First-principles data

r²SCAN predicts that AlCe$_{2}$Ge$_{2}$ [P4/mbm] has a formation energy of -0.73 eV atom⁻¹.
r²SCAN predicts that HgIr2O6 [C2/m] has a cell volume per atom of 12.7 A^3/atom.
r2SCANh gives Mg$_{4}$Se$_{3}$ [P-43m] a calculated E$_{gap}$ of 1.24 eV.
r²SCAN predicts that Ca2MnAs2 [P42/mcm] has a magnetic moment per atom of 0.00 μB per atom.
r2SCAN+D4 gives HfMoO$_{7}$Se [P3] a magnetic moment per atom of 0.00 μB per atom.
r²SCAN gives Be$_{2}$LiNaAs$_{2}$ [P4/nmm] a formation energy of -0.54 eV atom⁻¹.
GGA-PBE gives USbO$_{5}$ [Pmma] a max. atomic moment of 0.76 μB, a μ$_{0M}$ of 0.00 T, an abs(P(E$_{F}$)) of 0.0 % and a min(E$_{non}$-FM) − E$_{FM}$ of -2 meV per magnetic atom.
In experiments on SrLiAs (Pnma), the volume is 23.13 Å³/atom (295 K, diffraction). r²SCAN gives SrLiAs [P-62m] a cell volume per atom of 24.0 A^3/atom.
r²SCAN gives FeNaN [P4$_{2}$/mmc] a crystallographic density D$_{x}$ of 3.67 g/cm3, a cohesive energy of 3.47 eV atom⁻¹ and a total DOS at the Fermi energy of 0.666 per eV per atom.
r²SCAN gives Ti5Si3C [P63/mcm] a formation energy of -0.87 eV atom⁻¹.
r2SCAN+rVV10 gives ScYSe$_{3}$ [P2/m] a magnetic moment per atom of 0.00 μB per atom.
In experiments on Mn2P (P-62m), the volume is 12.26 Å³/atom (diffraction). r²SCAN gives Mn$_{2}$P (dimanganese phosphide) [F-43m] a cell volume per atom of 14.2 A^3/atom.
r2SCAN+U predicts that MnMgBi$_{2}$O$_{6}$ [R3] has a max. atomic moment of 2.59 μB, a μ$_{0M}$ of 0.00 T and a min(E$_{non}$-FM) − E$_{FM}$ of -2 meV per magnetic atom.
r²SCAN gives ThBi$_{2}$O$_{3}$Se$_{2}$ [P4/nmm] a crystallographic density D$_{x}$ of 8.59 g/cm3 and a cohesive energy of 4.99 eV atom⁻¹.
PBEsol, harmonic predicts that MoO$_{8}$P$_{2}$ [P1] has a softest optical mode frequency at q = 0 in GGA-PBEsol (negative if unstable) of 92 1/cm, a highest Γ-point phonon frequency without LO-TO splitting (PBEsol) of 1274 1/cm, a minimum phonon wavenumber over wave vectors that double the unit cell (DFT-PBEsol, negative when imaginary) of 33 1/cm, a GGA-PBEsol frequency of the leading phonon instability (negative, 0 if absent) of 0 1/cm, a maximum phonon frequency (PBEsol) of 1301 1/cm and a mean vibrational frequency calculated with the PBEsol functional of 499 1/cm.
r2SCAN+rVV10 gives InSiI5 [P-1] a cell volume per atom of 42.8 A^3/atom.
r²SCAN gives Al$_{3}$O$_{7}$P [R3m] a crystallographic density D$_{x}$ of 3.34 g/cm3, an energy above the lowest-energy combination of other phases of 18 meV atom⁻¹ and a cohesive energy of 6.14 eV atom⁻¹.
r²SCAN predicts that Y$_{3}$Eu$_{3}$O$_{2}$N$_{4}$ [P4/mmm] has a shear modulus of 93 GPa and a Young's modulus of 227 GPa.
r²SCAN gives VFeO$_{3}$ [Pna2$_{1}$] a formation energy of -2.16 eV atom⁻¹.
r2SCAN+U+rVV10 predicts that TcWCl$_{6}$ [P-31m] has a cell volume per atom of 23.2 A^3/atom.
r²SCAN gives NiMgKF$_{7}$ [Imma] a crystallographic density D$_{x}$ of 3.13 g/cm3, an energy above the lowest-energy combination of other phases of 40 meV atom⁻¹ and a cohesive energy of 4.00 eV atom⁻¹.
r2SCAN+rVV10 gives MgSO$_{3}$·5H$_{2}$O [P1] (non-spin-polarized) a formation energy of -1.31 eV atom⁻¹.
Experiment gives In2Zr (I41/amd) a formation enthalpy of -0.3959 eV/atom (298 K, drop solution calorimetry in liquid aluminium). r²SCAN gives In$_{2}$Zr [I4$_{1}$/amd] a formation energy of -0.40 eV atom⁻¹.
GGA-PBE predicts that orthorhombic EuNi₅P₃ [No. 63] has a magnetic moment per atom of 0.00 μB per atom.
HSE gives scheelite-type barium tungstate a calculated E$_{gap}$ of 6.34 eV.
r²SCAN gives FeY$_{2}$Si$_{2}$ [C2/m] a formation energy of -0.69 eV atom⁻¹.
r²SCAN gives OsScRbO$_{6}$ [P312] a calculated E$_{g}$ (direct) of 1.71 eV.
r2SCAN+U predicts that TaFeSr$_{2}$O$_{6}$ [I4/m] has a max. atomic moment of 4.03 μB, a μ$_{0M}$ of 0.00 T and a min(E$_{non}$-FM) − E$_{FM}$ of -23 meV per magnetic atom.
r²SCAN predicts that Sn$_{2}$ZnAg$_{2}$Sc$_{4}$ [P-3m1] has a magnetic moment per atom of 0.25 μB per atom.
LDA gives TiAgNaF$_{6}$ [P-31c] (compare: mixture) a DFT-LDA atomic volume of 13.01 A^3/atom and a LDA-calculated formation enthalpy ΔH$_{f}$ at 0 K of -2.893 eV atom⁻¹.
r²SCAN gives Mn$_{2}$Ir$_{3}$C$_{7}$N$_{7}$ [Cm] a crystallographic density D$_{x}$ of 5.48 g/cm3, a cohesive energy of 5.87 eV atom⁻¹ and a total DOS at the Fermi energy of 0.223 per eV per atom.
GGA-PBE gives CeMg3Al5 [Imma] a formation energy of -0.15 eV atom⁻¹.